First-principles data

At the GGA-PBEsol level, ordered Zr0.5Ti0.5O2 (space group Cmmm) (+0.5% equibiaxial strain in (001)) shows a longest center-to-vertex distance in the Ti coordination polyhedron of 1.993 angstrom and an out-of-plane strain normal to (001) of -0.330 %.

According to PBE+U, CuInMn2O6 (space group C2/c) has an a-axis length of 9.999 angstrom, a cell length b of 8.807 angstrom, a c lattice constant of 5.528 angstrom and a β angle of the conventional unit cell of 91.50 deg.

As measured, unstrained SnTe (rock salt, Fm-3m) has a zone-centre TO phonon of 3.2 meV (4 K). According to GGA-PBEsol, cubic stannous telluride (+1.5% equibiaxial strain in (0001)) (remark: without LO-TO splitting) has a highest-frequency Γ mode without LO–TO splitting of 37 1/cm.

According to rev-vdW-DF2, Sr2Sn2As3Cl3 (space group Cm) (-1.5% equibiaxial strain in (100)) has a total energy per atom referenced to zero strain of 2.041 meV/atom and an average in-plane stress (tensile positive) of -0.727 GPa.

According to BLYP, Ta3Mo5 (space group Pmmm) (-3% equibiaxial strain in (010)) has a mean density of states in a window of roughly ±0.2 eV centred on E_F of 0.514 states/eV per atom.

According to r²SCAN, Ta2VNb3C6 (space group C2/m) (+1.5% equibiaxial strain in (100)) has a longest center-to-vertex distance in the V coordination polyhedron of 2.216 angstrom and an out-of-plane strain normal to (100) of -0.573 %.

According to GGA-PBEsol, CsW3Cl9 (space group P-3) (+0.8% equibiaxial strain in (0001)) (remark: doubtful: the average over energy may be far from the value at the Fermi level itself, and can even change the other way) has a mean density of states in a window of roughly ±0.4 eV centred on E_F of 0.413 states/eV per atom.

According to GGA-PBE, Nb3Ni4B7 (space group Cmcm) has an E_f of -0.6 eV per atom.

Experiment gives KCoF3 (P4/mmm) an ordered moment of 3.33 μB (powder, for Co, neutron diffraction). According to MS2, KCoF3 (space group P4/mmm) has a mean density of states in a window of roughly ±0.4 eV centred on E_F of 0.700 states/eV per atom and a maximum spin magnetic moment on a single atom of 2.646 μB.

At the MACE-MPA-0 (machine-learned potential) level, TiIn (space group P-6m2) shows an atomic volume of 20 A^3/atom.

In the lab, HfO2 (monoclinic, P21/c) shows a smallest direct gap of 5.61 eV (powder, 300 K, diffuse reflectance). At the GW (G0W0 from PBE) level, cubic hafnium(IV) oxide shows a calculated minimum direct band gap of 5.525 eV.

At the GGA-PBEsol level, a two-dimensional structure of SiV2MoO10 (uniaxial strain of +1.5% in the sheet plane, transverse to the shortest primitive vector) shows an ionisation energy of 8.3 eV.

According to HSE06@PBE, a two-dimensional structure of ZnSnCl6 (cell parameters taken from ZnGeCl6) has a calculated minimum direct band gap of 4.566 eV.

According to PBE+D3(BJ), Mo2S3Te (space group P-3m1) has a crystal density of 6.101 g/cm^3, an average distance from each atom to its closest neighbor of 2.458 angstrom, an a-axis length of 3.231 angstrom, a c lattice constant of 25.03 angstrom and a mean Mo-site bond distance (CN = 6) of 2.483 angstrom.

According to r²SCAN, Hf2Ti2AlN3 (space group P63/mmc) (-2% equibiaxial strain in (0001)) has an a-axis length of 3.039 angstrom, a c lattice constant of 24.31 angstrom, a crystal density of 8.912 g/cm^3, an average distance from each atom to its closest neighbor of 2.231 angstrom, a smallest first-neighbour distance of hafnium of 2.192 angstrom and a longest center-to-vertex distance in the Hf coordination polyhedron of 2.239 angstrom.

At the GGA-PBEsol level, layered lithium cobalt dioxide (+3% [0001] uniaxial strain) (remark: doubtful) shows a static ε_r of 17.